Within PBEsol, In3ScO6 (R-3) is found to have a calculated band gap of 1.96 eV. Pt3S2Se2Te2 (P3m1) was studied in HSE06+D3(BJ), where its calculated band gap equals 0.00 eV. Within r²SCAN+D3(BJ), C6Cl2N2S4 (P2_1/c) (biaxially strained by +2.4% in the (001) plane) is found to have an atomic volume of 17.3 A^3/atom. Experiment gives unstrained C6Cl2N2S4 (P21/c) a volume of 16.90 Å³/atom (293 K, diffraction). Ti4RuFe3 (I4/mmm) (at p = 6 GPa) was studied in r2SCAN, where its unit-cell parameter a equals 4.171 Å, its unit-cell edge length c equals 23.62 Å, its calculated density equals 7.437 g/cm3, its average nearest-neighbor distance ⟨d_NN⟩ equals 2.545 Å, its d_min(Ru–first shell) equals 2.569 Å and its longest Ru bond length in the first coordination shell equals 2.571 Å. Within PBEsol, Sc2RuIr (Fm-3m) is found to have an atomic volume of 16.0 A^3/atom. Within HSE06, YCrRh6 (P4/mmm) is found to have a near-Fermi-level density of states (DOS, window half-width ≈ 0.2 eV) of 0.525 states/eV per atom, a G_Hill of 121.8 GPa, a Young's modulus (Voigt–Reuss–Hill average) of 308.8 GPa, an elastic constant C11 of 356.1 GPa, an elastic constant C12 of 166.0 GPa and an elastic constant C13 of 154.1 GPa. Ca4Zr3O10 (I4/mmm) was studied in MACE-MPA-0 (machine-learned potential), where its E_f equals -3.21 eV atom⁻¹. CrCdO6I (P312) was studied in PBEsol, where its largest single-site spin moment (m_max) equals 2.532 Bohr magnetons. C5H14ClN3 (P2_1/c) (at p = 4 GPa) was studied in HSE06+D3, where its calculated band gap equals 5.81 eV. Ca2Al3Ga5 (Amm2) was studied in optPBE-vdW, where its atomic volume equals 21.2 A^3/atom. Within r2SCAN, Al4InP2Sb3 (Imm2) (under uniaxial strain of +0.75% in the [001] direction) is found to have a directionally averaged hole effective mass (harmonic mean) of 0.232 m₀, a strain-induced change in total energy of 0.304 meV/atom and a uniaxial tensile stress (negative in compression) of 0.497 GPa. Within r2SCAN, Sr2Zn4Ga3Sn (P-4m2) (at p = 4 GPa) is found to have a unit-cell parameter a of 4.283 Å, a unit-cell edge length c of 10.82 Å, a calculated density of 6.393 g/cm3, an average nearest-neighbor distance ⟨d_NN⟩ of 2.675 Å, a d_min(Zn–first shell) of 2.451 Å and a longest Zn bond length in the first coordination shell of 2.675 Å. Within HSE06, In2GaAlS4 (I-4) is found to have an E_f of -0.68 eV atom⁻¹. Within r²SCAN+SOC, TiNbInC (P-3m1) is found to have a near-Fermi-level density of states (DOS, window half-width ≈ 0.2 eV) of 0.319 states/eV per atom. Nb2TaSiGe5 (C2) (biaxially strained by -2.4% in the (001) plane) was studied in r2SCAN, where its near-Fermi-level density of states (DOS, window half-width ≈ 0.2 eV) equals 0.376 states/eV per atom, its strain-induced change in total energy equals 22.02 meV/atom and its average in-plane stress (tensile positive) equals -9.795 GPa. Within PBEsol+DMFT, YMnTiSn2 (I-4m2) is found to have a maximum long-time d-shell magnetic moment in the paramagnetic phase of 2.550 Bohr magnetons and a largest instantaneous d-shell magnetic moment of 3.038 Bohr magnetons. Within PET-OMat-S (machine-learned potential), MgAg2TiSe4 (I-4) is found to have a frequency of the lowest Γ-point optical mode (negative values denote imaginary frequencies) of 29.39 cm⁻¹. ZnTi4In5 (P4/mmm) was studied in HSE06, where its near-Fermi-level density of states (DOS, window half-width ≈ 0.2 eV) equals 0.487 states/eV per atom. Within r2SCAN, LaRuSbO6 (P312) is found to have an E_f of -2.15 eV atom⁻¹. Within PBEsol, alpha-bismuth(III) oxide (P2_1/c) (biaxially strained by +4.5% in the (001) plane) is found to have a calculated band gap of 2.10 eV. As measured, unstrained Bi2O3 (α, monoclinic, P21/c) has a band gap of 2.85 eV. Within r2SCAN, Ba2ScO4 (I4/mmm) is found to have a unit-cell parameter a of 4.169 Å, a unit-cell edge length c of 13.35 Å, a calculated density of 5.493 g/cm3 and an average nearest-neighbor distance ⟨d_NN⟩ of 2.255 Å. Within r2SCAN, BaLaFeO4 (I4mm) is found to have an E_f of -2.81 eV atom⁻¹. CoRu2Fe (P4/mmm) was studied in LDA, where its near-Fermi-level density of states (DOS, window half-width ≈ 0.2 eV) equals 1.263 states/eV per atom, its average Fermi velocity equals 3.881 10⁵ m/s and its largest single-site spin moment (m_max) equals 0.172 Bohr magnetons. Within PET-MAD-S 1.6 (machine-learned potential), RbCaRhF6 (F-43m) is found to have an E_f of -2.78 eV atom⁻¹. Within optPBE-vdW, ZnAlSbSe (R3m) (remark: doubtful: the gap is so narrow that the bands may be crossed or inverted) is found to have a calculated direct band gap of 0.136 eV. Within PBEsol, Ti3Co2Cu (P4/mmm) is found to have an atomic volume of 13.1 A^3/atom. IrCo5Al6 (Cmmm) was studied in HSE06, where its E_f equals -0.57 eV atom⁻¹. ScB4Sb5 (I-4) was studied in r2SCAN, where its E_f equals 0.38 eV atom⁻¹. Sc4Au3Cu (P4/mmm) (biaxially strained by +1.5% in the (001) plane) was studied in MACE-MPA-0 (machine-learned potential), where its atomic volume equals 19.5 A^3/atom. manganese aluminum (Pm-3m) (ε_biax = +2.4% in the (001) plane, all other strains zero) was studied in PBEsol+SOC, where its magnetic moment equals 0.95 μ_B/atom. Within r2SCAN, NpPd2Si2 (I4/mmm) is found to have an atomic volume of 17.3 A^3/atom. Within r2SCAN, In3Al3P2As4 (P3m1) is found to have a unit-cell parameter a of 4.109 Å, a unit-cell edge length c of 20.25 Å, a calculated density of 4.413 g/cm3 and an average nearest-neighbor distance ⟨d_NN⟩ of 2.482 Å.